{"compound": "Fe₂PtPd₃Ni₂", "space_group": "Amm2", "method": "GGA-PBEsol", "net magnetization [Bohr magnetons per atom]": 1.12}
{"compound": "RuFeTe₂Se₂", "space_group": "P2/m", "system": "biaxially strained by +0.5% in the (100) plane", "method": "GGA-PBE", "remark": "doubtful; without LO-TO splitting", "ω_max(Γ) [cm^-1]": 284}
{"compound": "Al2NbSbO8", "space_group": "Cm", "method": "MACE-MPA-0 (machine-learned potential)", "volume [A^3/atom]": 12.2}
{"compound": "NiWMoAl", "space_group": "F-43m", "method": "GGA-PBE", "volume [A^3/atom]": 14.5}
{"compound": "BaSrFeBiO₆", "space_group": "F4̄3m", "system": "at 4 GPa", "method": "SevenNet-0 (machine-learned potential)", "remark": "not the ground state", "volume [A^3/atom]": 13.9}
{"compound": "TlCdFeF₆", "space_group": "P3̄1c", "method": "r²SCAN", "largest local spin magnetic moment μ_spin [Bohr magnetons]": 4.260}
{"compound": "YCrO3", "space_group": "R-3c", "system": "-1.5% biaxial strain in the (0001) plane", "method": "B3LYP", "net magnetization [Bohr magnetons per atom]": 0.00}
{"compound": "In₂Ga", "space_group": "Cmmm", "method": "GGA-PBEsol", "volume [A^3/atom]": 23.0}
{"compound": "Sc3AlN4", "space_group": "P-43m", "method": "LAK", "calculated smallest valence-to-conduction band gap at the same k-point [eV]": 2.998}
{"compound": "NiCu", "space_group": "I4₁/amd", "system": "(001) biaxial strain, ε_∥ = +2.25%, ε_⊥ = 0", "method": "WC", "calculated electronic band gap [eV]": 0.00}
{"compound": "K2TaNbSe6", "space_group": "P4/mmm", "method": "SevenNet-l3i5 (machine-learned potential)", "ΔE_f [eV atom⁻¹]": -0.76}
{"compound": "rhombohedral Sb", "space_group": "R3̄m", "system": "biaxially strained by -1.5% in the (101̄0) plane", "method": "GGA-PBEsol", "remark": "doubtful: the k-mesh, or the interpolation on it, may be too coarse", "DOS within ~0.2 eV of E_F [states/eV per atom]": 0.090}
{"compound": "AlNbO₄", "space_group": "P4̄2₁m", "method": "HSE06@PBE", "calculated smallest valence-to-conduction band gap at the same k-point [eV]": 4.990}
{"compound": "wurtzite CdSe", "method": "GGA-PBE", "lowest zone-centre optic mode frequency (negative when imaginary) [cm^-1]": 35.07}
{"compound": "Rb₃TiF₇", "space_group": "P4/mbm", "system": "-1% strain applied along the [100] axis", "method": "GGA-PBE", "c [Å]": 6.053, "theoretical density [g/cm3]": 3.501, "avg. NN distance r_NN [Å]": 2.264, "minimum first-shell coordination distance d_min of Rb [Å]": 2.826, "longest center-to-vertex distance in the Rb coordination polyhedron [Å]": 3.127, "avg. transverse strain ε_T [%]": 0.345, "measured": "unstrained Rb3TiF7 (K3SiF7 type, P4/mbm): a = 8.202, c = 5.979 Å; unstrained Rb3TiF7 (phase not stated): density 3.63 g/cm³"}
{"compound": "Pt", "method": "GGA-PBEsol", "volume [A^3/atom]": 15.0, "measured": "volume 15.08 Å³/atom (diffraction)"}
{"compound": "LaZrNO2", "space_group": "Pmma", "system": "at 5 GPa", "method": "GGA-PBEsol", "volume [A^3/atom]": 13.8}
{"compound": "AlAs", "system": "biaxially strained by -1% in the (001) plane", "method": "GGA-PBE", "volume [A^3/atom]": 23.3, "measured": "unstrained AlAs (F-43m): volume 22.67 Å³/atom (diffraction)"}
{"compound": "In₂NP", "space_group": "P6̄m2", "method": "PBE+D4", "calculated electronic band gap [eV]": 0.00}
{"compound": "KLiNb2O6", "space_group": "R3", "method": "GGA-PBEsol", "volume [A^3/atom]": 12.4}
{"compound": "Ta₃VO₁₀", "space_group": "Pm", "method": "GGA-PBE", "volume [A^3/atom]": 13.7}
{"compound": "ordered TlMg₀.₅Zn₀.₅H₃", "space_group": "Fm3̄m", "system": "biaxially strained by +1.6% in the (110) plane", "method": "GGA-PBEsol", "energy difference ΔE with respect to the unstrained lattice [meV/atom]": 1.785, "average in-plane stress (tensile positive) [GPa]": 1.645}
{"compound": "high-temperature tetragonal La₂CuO₄", "system": "(110) biaxial strain, ε_∥ = +3.6%, ε_⊥ = 0", "method": "PET-MAD-S 1.6 (machine-learned potential)", "energy difference ΔE with respect to the unstrained lattice [meV/atom]": 33.71, "average in-plane stress (tensile positive) [GPa]": 10.34}
{"compound": "ordered Ga₀.₈Al₀.₂P", "space_group": "Cm", "system": "(001) biaxial strain, ε_∥ = +2%, ε_⊥ = 0", "method": "GGA-PBEsol", "calculated electronic band gap [eV]": 1.31}